r²SCAN+rVV10 run on Rb₆ZnAs₂Te (space group R3̄m), (0001)-oriented surface finished: E_vac − E_VBM (semilocal DFT) = 2.42 eV, electron affinity at the semilocal level = 1.36 eV
r2SCAN run on Ta₃Au₄ (space group I4/mmm) finished: density = 18.19 g/cc, energy above the convex hull of competing phases = 64 meV per atom, atomisation energy per atom = 5.43 eV per atom, density of states at the Fermi energy = 0.56 per eV per atom
r2SCAN run on lithium ditungstate (Li₂W₂O₇) (space group P1̄) finished: formation enthalpy = -2.38 eV per atom
r2SCAN run on Au₃Ti₆N₄ (space group P3m1) finished: volume = 12.5 Å³/atom
r2SCAN run on TiW₃N₆ (space group P6₃/mcm) finished: formation enthalpy = -0.73 eV per atom
RPBE run on Pt₂Ge (space group I4/mmm), (001)-oriented surface finished: RPBE-calculated carbon adsorption energy ΔE_C* = 2.62 eV, ΔE_ads(CH₃) at the RPBE level = 0.34 eV, ΔE(*C) − ΔE(*CH₃) (GGA-RPBE) = 2.28 eV
r2SCAN run on ScTiRu₄AlSi (space group P4/mmm) finished: current spin polarization P (majority minus minority) = 0.00 %, ħω_p (minimum over directions) = 4.28 eV, maximum directional plasma frequency ωp,max = 4.34 eV, ρλ figure of merit = 9.8 10⁻¹⁶ Ω m², best-axis resistivity scaling figure of merit ρ0 × λ = 9.4 10⁻¹⁶ Ω m², resistivity scaling figure of merit ρ0 × λ (worst axis) = 10.0 10⁻¹⁶ Ω m²
r2SCAN run on Y15Ge32 (space group P321) finished: volume = 21.9 Å³/atom
r²SCAN+rVV10 run on SrHo2Te4 (space group Pnma) finished: G-modulus = 22 GPa, Young's modulus E = 58 GPa
r2SCAN run on InHf₄S₈ (space group R3m) finished: density = 5.11 g/cc, energy above the convex hull of competing phases = 26 meV per atom, atomisation energy per atom = 5.60 eV per atom, density of states at the Fermi energy = 0.33 per eV per atom
r2SCAN run on CsNaSnSi₅As₆ (space group P2₁/m) finished: density = 3.56 g/cc, atomisation energy per atom = 3.54 eV per atom
r2SCAN run on Pd₂MnSn (space group Fm3̄m) finished: G-modulus = 35 GPa, Young's modulus E = 98 GPa
r2SCAN run on LiCuGa₂O₄ (space group Pc) finished: formation enthalpy = -1.76 eV per atom
r²SCAN, with faces that a learned potential relaxed and DFT didn't run on CsNa₂SrPd₆B₂ (space group P6/mmm), face: (0 0 1) finished: formation energy of a 5 nm nanoparticle from MLIP-relaxed slabs (no DFT relaxation) = -0.227 eV per atom
r²SCANh run on Cu₁₆Mg₈RuSi₇Se₂₄S₈ (space group Cm) finished: total magnetic moment per atom = 0.00 μB per atom
r2SCAN run on YSc2Mo4Ge2Si2 (space group Immm) finished: volume = 17.7 Å³/atom
r2SCAN run on LaNd₂Ir (space group Pnma) (remark: 4f moments left out) finished: total magnetic moment per atom = 0.13 μB per atom
r²SCAN+U run on CaMn₃O₆ (space group P2₁/c) finished: volume = 10.9 Å³/atom; vs observed: volume 10.85 Å³/atom (diffraction)
HSE06+D3 run on CaSiAs₂ (space group I4̄2d) finished: total magnetic moment per atom = 0.00 μB per atom
PBEsol run on NaPd3AsP5 (space group C2/c) finished: formation enthalpy = -0.46 eV per atom
r²SCAN+rVV10 run on Sr3SnO (space group R-3m) finished: bulk modulus B0 = 45 GPa
LDA run on Sc₃HfC₂ (space group P3̄m1) finished: calculated band-gap energy = 0.00 eV
HSE06 run on NaCdIn3(P2S6)3 (space group R3) finished: calculated band-gap energy = 2.53 eV
r2SCAN run on Zn₇₅In₄Cr₂₅N₁₀₄ (space group P1) finished: density = 5.66 g/cc, energy above the convex hull of competing phases = 21 meV per atom, atomisation energy per atom = 3.63 eV per atom
r2SCAN run on Ca₃ZnO₄ (space group P1̄) finished: total magnetic moment per atom = 0.00 μB per atom
r2SCAN run on PtSbAs (space group Pnma) finished: formation enthalpy = -0.42 eV per atom
r²SCAN+rVV10 run on KTe₄ (space group P2₁/c) finished: bulk modulus B0 = 18 GPa
r2SCAN run on Sc₂HfN₃ (space group I4/mmm), (112)-oriented surface finished: surface energy σ = 1.75 J/m²
r2SCAN run on Ba₂₃HgSb₈(BO₃)₈ (space group P3m1), (101̄2)-oriented surface (remark: may be polar) finished: surface energy σ = 0.65 J/m²
r²SCAN+rVV10 run on Pd4Pt9Hg4Bi10 (space group P-1) finished: formation enthalpy = -0.21 eV per atom
r²SCAN+rVV10 run on RaSe3S4 (space group P3) finished: volume = 28.9 Å³/atom
r2SCAN run on Mg₆Cu₁₆Si₇ (space group Fm3̄m) finished: G-modulus = 66 GPa, Young's modulus E = 167 GPa